4H-Ge (space group P6_3/mmc) (sheared by +5.4% between the [1-100] and [11-20] axes) was studied in PBE, where its lowest optical phonon frequency at Γ (imaginary shown as negative) equals 46.01 cm^-1.

ZrTaSiGe (space group Pmm2) was studied in PW91, where its near-Fermi-level density of states (DOS, window half-width ≈ 0.2 eV) equals 0.410 states/eV per atom.

Within LDA, CdHgSe2 (space group P-4m2) (-4.5% biaxial strain in the (001) plane) is found to have a lowest optical phonon frequency at Γ (imaginary shown as negative) of 16.90 cm^-1.

Within WC, α′-Ag3In (space group Pm-3m) (remark: doubtful) is found to have a mean Fermi velocity ⟨v_F⟩ of 12.49 10⁵ m/s.

Within WC, TiSiO4 (space group Cmmm) (-2.25% uniaxial strain along [100], other dimensions held) is found to have a calculated smallest valence-to-conduction band gap at the same k-point of 1.027 eV.

cubic BaTiO3 (space group Pm-3m) was studied in LDA (remark: doubtful: it includes the strain energy of another functional's geometry), where its energy difference ΔE with respect to the Amm2 phase equals -8.12 meV atom⁻¹.

Within PBEsol, scandium aluminum gallium nitride (Sc2AlGaN4) (space group P3m1) (uniaxial strain ε = -1.2% along [1-100]) is found to have a m_h* (harmonic average over directions) of 3.944 m0, an energy relative to the unstrained structure of 0.930 meV atom⁻¹ and a σ_uniaxial (tensile > 0) of -2.105 GPa.

SiC (space group Cm) (+0.8% uniaxial strain along [010]) was studied in PBEsol, where its cell volume per atom equals 11 Å³ per atom. Measurements on unstrained SiC (24-layer polytype, R3m) find a volume of 10.37 Å³/atom (diffraction).

lead strontium fluoride (PbSrF4) (space group R-3m) was studied in PET-MAD-S 1.6 (machine-learned potential) (remark: without LO-TO splitting), where its highest Γ-point phonon frequency equals 302 cm^-1.

Within LDA, tantalum niobium carbide (Ta2Nb2C3) (space group I4/mmm) (remark: doubtful: it includes the strain energy of another functional's geometry) is found to have an E_f of -0.6 eV per atom.

TlGaSeTe (space group Fmmm) (uniaxial strain ε = +1% along [100]) was studied in HSE06@PBE, where its calculated energy band gap equals 0.9 eV.

ZnSnF6 (space group Pm) (-4.5% biaxial strain in the (100) plane, other dimensions held) was studied in PET-OMAD-S (machine-learned potential), where its energy relative to the unstrained structure equals 23.39 meV atom⁻¹ and its mean in-plane stress σ_∥ (positive = tensile) equals -6.593 GPa.

Within PET-OMat-S (machine-learned potential), zirconium niobium vanadium nitride (ZrNb4VN6) (space group P3m1) (under 4 GPa pressure) is found to have a cell volume per atom of 11 Å³ per atom.

Within PBE0, GeCO4 (space group F-43m) is found to have a calculated smallest valence-to-conduction band gap at the same k-point of 6.220 eV.

TiSi2C3 (space group P3m1) (-1.5% isotropic strain within the (0001) plane) was studied in PBEsol, where its lattice strain Δd/d_0 of the (0001) planes equals 0.719 %.

Within PBE+D3, rock salt InN is found to have a cell volume per atom of 13 Å³ per atom. As measured, InN (P63mc) has a volume of 15.39 Å³/atom (diffraction).